Calculated properties

With HSE06 hybrid DFT, we obtain for Cs2US2Br4 [C2/m] a calculated least direct gap of 2.62 eV, a calculated band gap with spin-orbit coupling of 2.24 eV and a calculated least direct gap with spin-orbit coupling of 2.32 eV.

Calculations on BaCaPb2Cl8 [Pmmm] with HSE06 hybrid DFT yield a calculated least direct gap of 4.27 eV, a calculated band gap with spin-orbit coupling of 3.78 eV and a calculated least direct gap with spin-orbit coupling of 3.78 eV.

Calculations on EuOI [P4/nmm] with HSE06 hybrid DFT yield a calculated least direct gap of 1.41 eV.

Calculations on K3TlBe2F8 [P-3m1] with HSE06 hybrid DFT yield a calculated least direct gap of 5.81 eV, a calculated band gap with spin-orbit coupling of 5.60 eV and a calculated least direct gap with spin-orbit coupling of 5.62 eV.

With HSE06 hybrid DFT, we obtain for RbNdW2O8 [C2/c] (remark: 4f levels left out) a calculated least direct gap of 5.31 eV, a calculated band gap with spin-orbit coupling of 5.25 eV and a calculated least direct gap with spin-orbit coupling of 5.26 eV.

Calculations on AgPaV2O8 [P-3m1] with HSE06 hybrid DFT yield a calculated least direct gap of 4.08 eV, a calculated band gap with spin-orbit coupling of 3.93 eV and a calculated least direct gap with spin-orbit coupling of 3.95 eV.

Calculations on Rb3SmTm2S6 [C2/m] with HSE06 hybrid DFT (remark: 4f levels left out) yield a calculated least direct gap of 3.60 eV.

Calculations on RbNiCoCl6 [P312] with HSE06 hybrid DFT yield a calculated least direct gap of 3.31 eV.

With HSE06 hybrid DFT, we obtain for Rb3CdFe2F9 [C2] a calculated least direct gap of 3.10 eV.

Calculations on Ag3NbO4 [C2/c] with HSE06 hybrid DFT yield a calculated least direct gap of 2.56 eV and a calculated band gap with spin-orbit coupling of 2.08 eV.

Calculations on AcBeGaO4 [I-4] with HSE06 hybrid DFT yield a calculated least direct gap of 5.43 eV, a calculated band gap with spin-orbit coupling of 5.24 eV and a calculated least direct gap with spin-orbit coupling of 5.24 eV.

Calculations on V3O2F5 [Immm] with HSE06 hybrid DFT yield a calculated least direct gap of 2.52 eV.

Calculations on beta-LiGaO2 with HSE06 hybrid DFT yield a calculated least direct gap of 5.09 eV and a calculated band gap with spin-orbit coupling of 5.09 eV. In experiments on it, the band gap is 5.6 eV (powder, optical band gap).

With r2SCAN+rVV10, we obtain for (NH4)2MgF4 [P21/c] a calculated least direct gap of 7.06 eV.

Calculations on Sr3Ir2H12 [P-3m1] with HSE06 hybrid DFT yield a calculated least direct gap of 4.88 eV, a calculated band gap with spin-orbit coupling of 4.54 eV and a calculated least direct gap with spin-orbit coupling of 4.59 eV.

With HSE06 hybrid DFT, we obtain for CdNiCl4 [C2/m] a calculated least direct gap of 4.51 eV.

Calculations on Ba2SeF2 [Fddd] with HSE06 hybrid DFT yield a calculated least direct gap of 3.74 eV and a calculated band gap with spin-orbit coupling of 3.61 eV.

With HSE06 hybrid DFT, we obtain for SrCrF4 [I4/mcm] a calculated least direct gap of 4.97 eV.

Calculations on Cs2Cr2O7 [C2/c] with HSE06 hybrid DFT yield a calculated least direct gap of 4.39 eV and a calculated band gap with spin-orbit coupling of 4.36 eV.

Calculations on Bi2InS4I [C2/m] with HSE06 hybrid DFT yield a calculated least direct gap of 2.14 eV, a calculated band gap with spin-orbit coupling of 1.61 eV and a calculated least direct gap with spin-orbit coupling of 1.65 eV.

Calculations on RbPbTiCl6 [P1] with HSE06 hybrid DFT yield a calculated least direct gap of 2.74 eV and a calculated band gap with spin-orbit coupling of 2.65 eV.

With HSE06 hybrid DFT, we obtain for Na3Mg2TcO6 [C2/m] a calculated least direct gap of 1.62 eV.

Calculations on MnTiO4 [P21/c] with HSE06 hybrid DFT yield a calculated least direct gap of 2.39 eV.

With HSE06 hybrid DFT, we obtain for V6O5F19 [P1] a calculated least direct gap of 3.57 eV.

Calculations on Mn3SBr7 [P3] with HSE06 hybrid DFT yield a calculated least direct gap of 1.07 eV.

With HSE06 hybrid DFT, we obtain for CuCo2F9 [C2] a calculated least direct gap of 3.02 eV.

Calculations on CPONCl2 [P21/c] with r2SCAN+rVV10 yield a calculated least direct gap of 4.02 eV.

Calculations on CdRhIO6 [P-31c] with HSE06 hybrid DFT yield a calculated least direct gap of 2.61 eV, a calculated band gap with spin-orbit coupling of 2.35 eV and a calculated least direct gap with spin-orbit coupling of 2.58 eV.

Calculations on NiNbO4 [I41md] with HSE06 hybrid DFT yield a calculated least direct gap of 2.15 eV.

With HSE06 hybrid DFT, we obtain for RbTlZnBr4 [P21/m] a calculated least direct gap of 4.85 eV, a calculated band gap with spin-orbit coupling of 4.49 eV and a calculated least direct gap with spin-orbit coupling of 4.52 eV.

Calculations on La2(CN2)3 [C2/m] with GW (G₀W₀@r2SCAN) yield a calculated least direct gap of 4.62 eV, a quasiparticle weight at valence top of 0.77, a quasiparticle weight at conduction bottom of 0.82, a calculated band gap with spin-orbit coupling of 4.57 eV and a calculated least direct gap with spin-orbit coupling of 4.62 eV.

With HSE06 hybrid DFT, we obtain for Li2RuO3 [C2/c] a calculated least direct gap of 1.77 eV. Experimentally, Li2RuO3 (monoclinic dimerized honeycomb (valence bond crystal), P21/m) has a band gap of 0.11 eV (single crystal, 300 K, infrared reflectance with Tauc-Lorentz fit).